{"compound": "SnSi5Ge6", "space_group": "Pm", "system": "uniaxial [100] strain of -1.6%", "method": "GFN1-xTB (tight binding)", "hole effective mass (harmonic mean over directions) [m₀]": 0.173, "E(ε) − E(0) [meV/atom]": 1.812, "uniaxial normal stress (compression negative) [GPa]": -1.516}
{"compound": "face-centered cubic Ag", "experiment": "shear modulus 29 GPa (fcc), Young's modulus 82.7 GPa (fcc), C11 124 GPa (fcc, 298 K), C12 89.4 GPa (single crystal)", "method": "GGA-PBEsol", "density of states within about 0.2 eV of the Fermi energy [states/eV per atom]": 0.263, "⟨vF⟩ [10⁵ m/s]": 14.19, "GH [GPa]": 34.84, "polycrystalline Young's modulus (Hill) [GPa]": 95.23, "stiffness matrix element C11 [GPa]": 143.6, "stiffness matrix element C12 [GPa]": 106.7}
{"compound": "ordered Sc0.5In0.5N", "space_group": "P4/mmm", "system": "uniaxial [110] strain of +2.4%", "method": "DFT-LDA", "E(ε) − E(0) [meV/atom]": 5.571, "uniaxial normal stress (compression negative) [GPa]": 6.022}
{"compound": "Na2Ta2O3S3", "space_group": "R3", "method": "GGA-PBE", "lattice parameter along the a axis [Å]": 6.077, "c [Å]": 15.72, "density [g/cm^3]": 5.472, "avg. NN distance rNN [Å]": 2.205}
{"compound": "1T-HfS2", "system": "-1.5% equibiaxial strain in (0001)", "experiment": "unstrained HfS2 (P-3m1): band gap 2.0 eV (indirect)", "method": "HSE06@PBE", "calculated band gap [eV]": 1.64}
{"compound": "CuGaO2", "space_group": "P3m1", "method": "r2SCAN meta-GGA", "net magnetization [Bohr magnetons per atom]": 0.06}
{"compound": "LaYO3", "space_group": "P3m1", "system": "+1.5% uniaxial strain along [0001], other dimensions held", "method": "GW (G0W0@PBE)", "calculated band gap [eV]": 5.70}
{"compound": "In2GaAlSb4", "space_group": "P-4m2", "system": "+1% uniaxial strain along [001]", "method": "r2SCAN meta-GGA", "lattice parameter along the a axis [Å]": 4.478, "c [Å]": 12.85, "density [g/cm^3]": 5.241, "avg. NN distance rNN [Å]": 2.725, "d_min(Ga–first shell) [Å]": 2.692, "longest Ga bond length in the first coordination shell [Å]": 2.692}
{"compound": "TaAlN", "space_group": "P4/nmm", "method": "PET-OMAD-S (machine-learned potential)", "formation energy from the elements [eV atom⁻¹]": -0.72}
{"compound": "LiCuO", "space_group": "Cmme", "method": "GW (G0W0@LDA)", "calculated band gap [eV]": 2.24}
{"compound": "NbS2", "space_group": "P-3m1", "system": "at 8 GPa", "experiment": "NbS2 (phase not stated) at ambient pressure: band gap 0 eV (a metal, no gap)", "method": "GGA-PBEsol", "calculated band gap [eV]": 0.00}
{"compound": "ordered Cd0.5Hg0.5S0.5Se0.5", "space_group": "R3m", "system": "at 4 GPa", "method": "PET-MAD-S 1.6 (machine-learned potential)", "volume [A^3/atom]": 25.7}
{"compound": "Ba2ZrPbO6", "space_group": "P4/mmm", "method": "GGA-PBEsol", "calculated band gap [eV]": 1.55}
{"compound": "hexagonal Na3Sb", "space_group": "P6_3/mmc", "experiment": "band gap 1.1 eV (α)", "method": "GLLB-SC", "calculated lowest direct bandgap [eV]": 1.893}
{"compound": "CsPbBr3", "space_group": "Pm-3m", "system": "in the unit cell of CsHgBr3", "experiment": "unstrained CsPbBr3 (Pnma): hole mass 0.24 m_e (single crystal, angle-resolved photoelectron spectroscopy)", "method": "LAK", "hole effective mass (harmonic mean over directions) [m₀]": 0.129}
{"compound": "SiCO4", "space_group": "P2", "system": "+1.5% equibiaxial strain in (001)", "method": "SevenNet-0 (machine-learned potential)", "volume [A^3/atom]": 10.1}
{"compound": "KCr4Mn3O12", "space_group": "Im-3", "method": "PBE+U", "maximum local spin moment [Bohr magnetons]": 3.940}
{"compound": "GeO", "space_group": "Cmce", "method": "rev-vdW-DF2", "hole effective mass (harmonic mean over directions) [m₀]": 1.167}
{"compound": "BaCaRuO4", "space_group": "I4mm", "system": "(001)-plane biaxial strain: -3%, cell clamped out of plane", "method": "CHGNet 0.3.0 (machine-learned potential)", "E(ε) − E(0) [meV/atom]": 18.03, "⟨σ∥⟩ (tension positive) [GPa]": -7.483}
{"compound": "ScY2AlO6", "space_group": "R3", "method": "SevenNet-l3i5 (machine-learned potential)", "volume [A^3/atom]": 12.4}
{"compound": "ordered Ca0.5Sr0.5TiO3", "space_group": "P4mm", "method": "HSE06 hybrid DFT", "calculated band gap [eV]": 3.34}
{"compound": "Ir2RhAl3", "space_group": "P4/mmm", "method": "PET-OMat-S (machine-learned potential)", "remark": "without LO-TO splitting", "ω_max(Γ) [1/cm]": 398}
{"compound": "SnSSe", "space_group": "P-3m1", "method": "optB88-vdW", "volume [A^3/atom]": 25.4}
{"compound": "EuAl2Si2", "space_group": "P-3m1", "system": "on the lattice of CaAl2Si2", "experiment": "unstrained EuAl2Si2 (P-3m1): saturation moment per atom 1.4 μB (single crystal, in a saturating field, 2 K, SQUID magnetisation)", "method": "GGA-PBEsol", "net magnetization [Bohr magnetons per atom]": 1.37}
{"compound": "MnHg2Ga2", "space_group": "Fmmm", "system": "-3.6% equibiaxial strain in (001)", "method": "GGA-PBEsol", "remark": "not the ground state", "density of states within about 0.2 eV of the Fermi energy [states/eV per atom]": 0.531, "electron spin polarization in an energy window around EF [%]": -93.09, "maximum local spin moment [Bohr magnetons]": 1.175, "E(ε) − E(0) [meV/atom]": 33.34, "⟨σ∥⟩ (tension positive) [GPa]": -8.019}
{"compound": "BiSbSeTe2", "space_group": "Imm2", "method": "MACE-MPA-0 (machine-learned potential)", "min. optical phonon freq. at Γ (imag. as negative) [1/cm]": -35.93}
{"compound": "YCr2SbO6", "space_group": "C2/c", "method": "PBE+U", "calculated k-mesh bandgap (can be wider than the actual bandgap, values under 0.1 eV given as 0) [eV]": 1.72}
{"compound": "ordered Ge0.25Si0.75", "space_group": "R3m", "method": "GGA-PBEsol", "min. optical phonon freq. at Γ (imag. as negative) [1/cm]": 89.99}
{"compound": "rock-salt TiN", "space_group": "Fm-3m", "system": "uniaxial [001] strain of -1%", "method": "rSCAN", "density of states within about 0.2 eV of the Fermi energy [states/eV per atom]": 0.402, "⟨vF⟩ [10⁵ m/s]": 7.380, "E(ε) − E(0) [meV/atom]": 1.885, "uniaxial normal stress (compression negative) [GPa]": -6.168}
{"compound": "corderoite (Hg3S2Cl2)", "space_group": "I2_13", "system": "at 1 GPa", "method": "PET-OMAD-S (machine-learned potential)", "min. optical phonon freq. at Γ (imag. as negative) [1/cm]": 26.07}
{"compound": "CsPbFBr2", "space_group": "P4/mmm", "system": "-2.25% uniaxial strain along [110]", "method": "GLLB-SC", "electron band mass [m₀]": 0.26}
{"compound": "3R-WS2", "experiment": "optical gap 2.07 eV (3R)", "method": "HSE06@PBE", "calculated band gap [eV]": 1.36}